First-principles data

We ran DFT (PBE) on zinc-blende GaAs [F-43m] and found that its a-axis length is 5.768 Å, its crystallographic density Dx is 5.005 g/cc, its mean distance to the closest neighbouring atom is 2.498 Å and its shortest Ga nearest-neighbor distance is 2.498 Å. In the lab, it shows a = 5.65 Å (300 K) and a density of 5.317 g/cm³ (zinc-blende, X-ray density from lattice constant).
When ScTl2GaSe4 [P2/m] is calculated with DFT (PBEsol), the a-axis length is 6.786 Å, the b-axis lattice constant is 3.836 Å, the unit-cell parameter c is 7.569 Å, the crystallographic density Dx is 7.075 g/cc, the mean distance to the closest neighbouring atom is 2.791 Å and the conventional unit-cell parameter β is 90.69 deg.
When Ga2B2N3Sb [Pmm2] (at 2 GPa) is calculated with rev-vdW-DF2, the a-axis length is 3.191 Å, the unit-cell parameter c is 5.714 Å, the crystallographic density Dx is 4.919 g/cc, the mean distance to the closest neighbouring atom is 1.663 Å and the Sb-site bond length averaged over the 2 nearest neighbours is 2.027 Å.
When brannerite-type ZnV2O6 [C2/m] (-0.8% biaxial strain in the (001) plane) is calculated with DFT (r2SCAN), the a-axis length is 9.178 Å, the b-axis lattice constant is 3.469 Å, the unit-cell parameter c is 6.630 Å, the crystallographic density Dx is 4.451 g/cc, the mean distance to the closest neighbouring atom is 1.744 Å and the minimum first-shell distance around Zn is 1.972 Å. As measured, ZnV2O6 (C2/m) has a = 9.245, b = 3.528, c = 6.573 Å (powder XRD, on the paper's own axes). As measured, unstrained ZnV2O6 (C2) has a density of 4350 kg/m³.